Calculated properties

formula	space group	system	experiment	theory	result
C2Sr5Te	Imm2	-	-	r²SCAN	largest atom-resolved magnetic moment 0.14 μ_B; saturation magnetic polarisation Js 0.00 T; absolute value of the spin polarization at EF 0.00 %
CoGa2PtTe6	P21/m	-	-	r2SCAN+rVV10	net magnetic moment μ 0.00 μB/atom
CO	Pnma	(201)-oriented surface	-	r2SCAN+rVV10	surface energy σ 0.06 J/m²
Ga5Gd3O12	P-3m1	-	Ga5Gd3O12 (garnet, Ia-3d): density = 7.094 g/cm³ (298 K, X-ray density)	r²SCAN	crystal density 6.94 g cm⁻³; E_hull (compound itself excluded from the hull) 174 meV atom⁻¹; cohesive energy 5.61 eV atom⁻¹
SrMo2O5	P3m1	-	-	r²SCAN	E_f -2.41 eV atom⁻¹
Ag3O4V	Cmcm	-	-	HSE	net magnetic moment μ 0.00 μB/atom
corundum-type In2O3	R-3c	-	volume = 12.61 Å³/atom (diffraction)	r2SCAN+U	volume per atom 12.8 Å^3/atom
(BF3)(PF3)	P21	-	-	r2SCAN+rVV10	volume per atom 14.3 Å^3/atom
K2S5V2	C2/c	(11-1)-oriented surface	-	r2SCAN+rVV10	ionization potential 3.92 eV
BiPa2S6	P-1	(1-10) surface	-	r2SCAN+rVV10	ionization potential 5.00 eV
scheelite-type O4VY	-	(001)-oriented surface	-	r²SCAN	surface energy σ 0.84 J/m²
Cu3NiO6	R3	-	-	r2SCAN+U	volume per atom 9.3 Å^3/atom
LiAlO2	I-42d	-	-	the relaxation of a second structure type (r2SCAN+rVV10)	DFT band gap change on transformation to the α-NaFeO2-type structure 1.60 eV; volumetric change ΔV/V on adopting the α-NaFeO2 structure type -20.5 %
BiSSc2	R-3m	-	-	r²SCAN	crystal density 6.26 g cm⁻³; E_hull (compound itself excluded from the hull) 94 meV atom⁻¹; cohesive energy 4.72 eV atom⁻¹; DOS at EF 0.52 per eV per atom
Co7Pt	Fm-3m	-	-	r²SCAN	volume per atom 11.6 Å^3/atom
Ge2MnPd	P21/m	-	-	r²SCAN	largest atom-resolved magnetic moment 3.46 μ_B; saturation magnetic polarisation Js 0.55 T; absolute value of the spin polarization at EF 6 %; lowest energy among non-FM spin configurations, referenced to FM 11 meV per magnetic atom
Zn2Co3IrS8	R-3m	-	-	r²SCAN	E_f -0.64 eV atom⁻¹
La2O6TbTi	P21/m	-	-	r2SCAN+U	volume per atom 14.2 Å^3/atom
B8Zr	P-3m1	-	-	r²SCAN	E_f 0.00 eV atom⁻¹
Ge2Sc3	I-42d	-	-	r²SCAN	E_f -0.81 eV atom⁻¹
Cr6B	Pmmm	-	-	r²SCAN	E_f -0.08 eV atom⁻¹
Mn2CrSbS6	Cm	-	-	r2SCAN+U+rVV10	E_f -0.71 eV atom⁻¹
Li4MnO3	P63/mmc	-	-	r2SCAN+U	volume per atom 9.5 Å^3/atom
Ba2FeN3Sr	P4/nmm	-	-	r²SCAN	volume per atom 21.1 Å^3/atom